Simulation summary

## MoNi3Al2 (P4/mmm, No. 123)
HSE results
heat of formation: -0.40 eV/atom

## Ca2InCuP2 (P-6m2, No. 187)
GGA-PBEsol results
DOS within ~0.2 eV of E_F: 0.466 states/eV per atom

## KZrO3 (C2/m)
HSE results
density: 4.097 g/cm³
mean nearest-neighbour distance: 2.030 Å
b-axis lattice constant: 4.132 Å
c-axis lattice parameter: 7.224 Å
angle β between the conventional lattice vectors a and c: 119.6 °
Zr-site bond length averaged over the 6 nearest neighbours: 2.112 Å

## TiTaW2 (F-43m, No. 216)
EAM (force field) results
lowest q = 0 optical phonon frequency ν_opt (minus sign if imaginary): 153.3 cm-1

## Pb5S3Se2 (R-3m, No. 166), uniaxially strained by -3% along [0001]
GGA-PBEsol results
average volume per atom: 26.5 Å^3/atom

## Ca3Ga3Ge2SbO14 (P321, No. 150), at the lattice parameters of Sr3Ga3Ge2SbO14
HSE results
mean nearest-neighbour distance: 1.898 Å
Ca-site bond length averaged over the 8 nearest neighbours: 2.664 Å

## FeBe3 (P4/mmm), +1.6% uniaxial strain along [110]
GGA-PBEsol results
remark: not the ground state
unit cell dimension a: 3.217 Å
c-axis lattice parameter: 3.213 Å
density: 4.138 g/cm³
mean nearest-neighbour distance: 2.262 Å
smallest first-neighbour distance of iron: 2.262 Å
largest Fe–ligand distance in the first coordination shell: 2.287 Å

## Cu4Zn2Al (I4/mmm, No. 139)
MACE-MPA-0 (machine-learned potential) results
average volume per atom: 14.2 Å^3/atom

## Ti3MoCuNi (I4/mmm, No. 139), +2% biaxial strain in (110), no Poisson relaxation
GGA-PBEsol results
DOS within ~0.4 eV of E_F: 1.123 states/eV per atom
strain energy: 11.63 meV per atom
average of the two in-plane principal stresses (tension taken as positive): 6.228 GPa

## Ag2HgSnS3Se (Cm, No. 8)
BEEF-vdW results
lowest q = 0 optical phonon frequency ν_opt (minus sign if imaginary): 19.74 cm-1

## SiGe (P3m1, No. 156)
BLYP results
calculated band-gap energy: 0.16 eV
measured: Si0.5Ge0.5 (alloy, amorphous): optical gap = 1.45 eV (film, hydrogenated a-Si,Ge:H, about 50 at.% Ge, glow discharge, Tauc plot)

## ScPtCu (Cmcm, No. 63)
HSE results
DOS within ~0.2 eV of E_F: 0.466 states/eV per atom

## Ti6PdPt (Pm-3)
r2SCAN+D3(BJ)-ATM results
calculated band-gap energy: 0.00 eV

## Ag2HgI4 (I-42m, No. 121)
GFN1-xTB (tight binding) results
average volume per atom: 38.2 Å^3/atom
measured: Ag2HgI4 (I-4): volume = 36.01 Å³/atom (diffraction)

## In2Ga2S3Te (P3m1, No. 156)
r2SCAN+D3(BJ) results
heat of formation: -0.65 eV/atom

## V2CrS6 (P-31m, No. 162)
r²SCAN results
magnetic moment: 0.45 μ_B/atom

## In2BP3 (I-4m2, No. 119), under biaxial strain of -1.2% in the (001) plane
GGA-PBEsol results
unit cell dimension a: 3.701 Å
c-axis lattice parameter: 17.32 Å
density: 4.667 g/cm³
mean nearest-neighbour distance: 2.291 Å
smallest first-neighbour distance of boron: 2.114 Å
largest B–ligand distance in the first coordination shell: 2.114 Å

## GaAl2N3 (Cmc21, No. 36)
PET-OMAD-S (machine-learned potential) results
remark: without LO-TO splitting
highest phonon wavenumber at q = 0 (without LO–TO splitting): 710 cm-1

## ScAgS2 (P-421m, No. 113)
GGA-PBEsol results
remark: without LO-TO splitting
highest phonon wavenumber at q = 0 (without LO–TO splitting): 311 cm-1

## Ca2LaS3 (P-3m1, No. 164)
r²SCAN results
remark: without LO-TO splitting
highest phonon wavenumber at q = 0 (without LO–TO splitting): 303 cm-1

## Si2CN4 (Aea2, No. 41), uniaxially strained by -2.4% along [100]
HSE results
average volume per atom: 13.0 Å^3/atom

## NbAl2Mn3 (P4/mmm, No. 123), at the lattice parameters of HfAl2Mn3
r²SCAN results
DOS within ~0.2 eV of E_F: 0.557 states/eV per atom
spin polarization near E_F: -9.21 %
highest spin magnetic moment among all atomic sites: 3.660 μ_B

## Ga3NP2 (P63mc, No. 186)
LDA results
calculated band-gap energy: 0.00 eV

## GaB2N2P (I-4m2, No. 119)
GGA-PBEsol results
remark: doubtful
total (electronic + ionic) dielectric constant: 11.7

## BaCaS2 (R-3m, No. 166), at the lattice parameters of SrCaS2
TASK results
calculated min. direct gap: 3.650 eV

## Cd3Mg2S5 (R3m)
PET-MAD-S 1.6 (machine-learned potential) results
directionally averaged lattice thermal conductivity κ_L at 300 K: 8.084 W m-1 K-1
lattice contribution to the thermal conductivity normal to the c axis at 300 K: 9.820 W m-1 K-1
lattice thermal conductivity κ_L along c at 300 K: 4.612 W m-1 K-1
directionally averaged lattice thermal conductivity at 300 K without isotope scattering: 8.370 W m-1 K-1

## BaAg2Si2 (I4/mmm, No. 139)
rev-vdW-DF2 results
heat of formation: -0.26 eV/atom

## Zn4S2SeTe (I-42m, No. 121)
GGA-PBEsol results
average volume per atom: 22.0 Å^3/atom

## TaNi4Cu (F-43m, No. 216)
MACE-MPA-0 (machine-learned potential) results
lowest q = 0 optical phonon frequency ν_opt (minus sign if imaginary): 74.04 cm-1

## TaW3Mo4 (Pmmm), +1.5% biaxial strain in the (100) plane
EAM (force field) results
strain energy: 10.56 meV per atom
average of the two in-plane principal stresses (tension taken as positive): 6.937 GPa

## MgHg3S3Te (Pmn21, No. 31)
r2SCAN+SOC results
calculated min. direct gap: 0.605 eV

## PtAl3 (Cmcm, No. 63)
r²SCAN results
DOS within ~0.2 eV of E_F: 0.254 states/eV per atom